Simulation summary

Ta₂O₅ (010) [Cmmm, no. 65] (film 6.5 angstroms in thickness) was studied in DFT (PBE), where its electron affinity (EA) equals 3.73 eV. Measurements on Ta2O5 (phase not stated) find an electron affinity of 3.3 eV. The (001) surface of rock-salt CaSe [Fm-3m] (14.7 Å film) was studied in DFT (PBEsol), where its electron affinity (EA) equals 2.77 eV. In the lab, CaSe (Fm-3m) shows an electron affinity of 2.32 eV (temperature dependence of conductivity and thermionic emission).